DFT results

compound; symmetry; case; functional; calculated bandgap energy [eV]; observed
NaInO2; R-3m; -; HSEsol; 2.1; NaInO2 (rhombohedral delafossite, R-3m): band gap 3.9 eV (powder, diffuse reflectance spectroscopy)
Be₄TeO₇; No. 216; -1.5% biaxial strain in the (111) plane, other dimensions held; GGA-PBE; 1.4; -
tetragonal perovskite BaTiO₃; -; -; HSE06 hybrid DFT; 3.3; band gap 3.2 eV (tetragonal, approximate)
InSi2SbO8; I-4m2; -; HSE06 hybrid DFT; 2.9; -
rock-salt LuBi; No. 225; +1.6% uniaxial strain along [111], other dimensions held; PBEsol+D3(BJ); 0.0; unstrained LuBi (Fm-3m): band gap 0 eV (metallic, no gap)
HgI₂; -; two-dimensional crystal; GGA-PBEsol; 2.0; -
CoAg; No. 187; -3.6% uniaxial strain along [11-20], other dimensions held; DFT-LDA; 0.0; -
TlSe-type TlInTe2; I4/mcm; on the lattice of TlInSe2; HSE06 hybrid DFT; 0.4; unstrained TlInTe2 (I4/mcm): band gap 0.86 eV (indirect)
Ga3AlN4; Pm; -; GW (G0W0 from PBE); 3.7; Ga3AlN4 (alloy, P63mc): band gap 3.95 eV (film, 106 nm, 300 K, spectroscopic ellipsometry)
In₅PAs₄; No. 119; +1.5% uniaxial strain along [110]; revTPSS; 0.0; -
MnGe₃Te₄; No. 65; -; GGA-PBE; 0.0; -
cubic antiperovskite Na₃OCl; -; -1% biaxial strain in the (001) plane; HSE06 hybrid DFT; 3.8; -
PbCdI₄; No. 156; +3.6% biaxial strain in the (0001) plane, other dimensions held; DFT-LDA; 1.9; -
Fe₁₃Ge₃; No. 221; -; TPSS; 0.0; -
Ag₂Sb₈O₂₁; No. 12; -; GGA-PBEsol; 0.0; -
InGaAlP₃; No. 156; P3m1 order with 33% unlike pairs; PBE0@PBE; 2.5; -